Computed values

When CaCd<sub>2</sub>ZnSe<sub>4</sub> (space group R3m, No. 160) (at a pressure of 4 GPa) is calculated with rev-vdW-DF2, the calculated minimum vertical band gap is 0.771 eV. We ran HSE06 on AsNO (space group I212121) (on the lattice of PNO) and found that its calculated minimum vertical band gap is 4.857 eV. When LuScS<sub>2</sub>BrCl (space group Pmm2, No. 25) is calculated with HSE06+D3, the calculated minimum vertical band gap is 3.412 eV. When ordered Hg<sub>0.5</sub>Zn<sub>0.5</sub>Se (space group Cm, No. 8) is calculated with GW (G0W0 from HSE06), the calculated minimum vertical band gap is 1.064 eV. When GaN (2H, P63mc) at ambient pressure is measured, the band gap is 3.39 eV (300 K). We ran CAM-B3LYP on gallium nitride (space group R3m, No. 160) (at a pressure of 2.5 GPa) and found that its calculated minimum vertical band gap is 6.251 eV. When Ba<sub>2</sub>AlBiO<sub>6</sub> (space group Fm-3m, No. 225) is calculated with B1WC, the calculated minimum vertical band gap is 1.380 eV. When Tl<sub>2</sub>PtIBr<sub>5</sub> (space group I4mm, No. 107) is calculated with r2SCAN, the calculated minimum vertical band gap is 1.017 eV. We ran HSE06 on RbBrF<sub>2</sub> (space group P6<sub>3</sub>/mmc, No. 194) and found that its calculated minimum vertical band gap is 4.619 eV. In the lab, unstrained NaF (NaCl structure, Fm-3m) shows a band gap of 11.6 eV. We ran LDA on rock-salt sodium fluoride (space group Fm-3m, No. 225) ((111) biaxial strain, ε = -1.5%) and found that its calculated minimum vertical band gap is 6.471 eV. When LaIn<sub>2</sub>SbTe<sub>6</sub> (space group Pm, No. 6) is calculated with LDA, the calculated minimum vertical band gap is 0.776 eV. In experiments on HfO2 (phase not stated), the smallest direct gap is 5.9 eV. We ran r²SCAN0 on anatase hafnium oxide and found that its calculated minimum vertical band gap is 7.583 eV. When magnesium indium telluride (space group P-42m, No. 111) is calculated with HSE06, the calculated minimum vertical band gap is 1.600 eV. When MgCaO<sub>2</sub> (space group Pmmn, No. 59) (constrained to the MgCdO<sub>2</sub> lattice) is calculated with PBEsol, the calculated minimum vertical band gap is 4.302 eV. When LuYTa<sub>2</sub>O<sub>8</sub> (space group P2, No. 3) is calculated with DD-RSH-CAM+SOC, the calculated minimum vertical band gap is 7.448 eV. We ran HSE06 on ZrGeO4 (space group I41md) (on the lattice of ZrPbO4) and found that its calculated minimum vertical band gap is 2.575 eV. When BeCdSn<sub>2</sub>P<sub>4</sub> (space group I-4, No. 82) is calculated with r2SCAN, the calculated minimum vertical band gap is 1.181 eV. When BaSrHf3Se8 (space group Cm) is calculated with r2SCAN, the calculated minimum vertical band gap is 1.665 eV. When HfTi<sub>3</sub>Si<sub>2</sub>C<sub>6</sub> (space group P3m1, No. 156) ((0001) biaxial strain, ε = -0.75%) is calculated with HSE06, the calculated minimum vertical band gap is 1.436 eV. We ran HSE06+D3 on CaAgSeBr (space group R-3m, No. 166) (constrained to the CaAgSeI lattice) and found that its calculated minimum vertical band gap is 2.640 eV. We ran PBEsol on La<sub>4</sub>S<sub>2</sub>TeSeH<sub>4</sub> (space group C2/m, No. 12) ((010) biaxial strain, ε = -1.5%) and found that its calculated minimum vertical band gap is 1.809 eV. Experimentally, ZnTe (F-43m) has a band gap of 2.25 eV (zinc blende). We ran SOGGA11-X on ZnTe (space group F-43m) and found that its calculated minimum vertical band gap is 3.954 eV. We ran GW (G0W0 from PBE) on AgNCO (space group Cmcm, No. 63) and found that its calculated minimum vertical band gap is 3.583 eV. In the lab, ZrO2 (monoclinic, P21/c) shows a smallest direct gap of 5.3 eV (electron energy loss spectroscopy). When zirconia (space group R-3m, No. 166) is calculated with EV93, the calculated minimum vertical band gap is 4.241 eV. We ran TASK on MgCd<sub>3</sub>S<sub>3</sub>Se (space group P3m1, No. 156) ((0001) biaxial strain, ε = -1.2%) and found that its calculated minimum vertical band gap is 2.529 eV.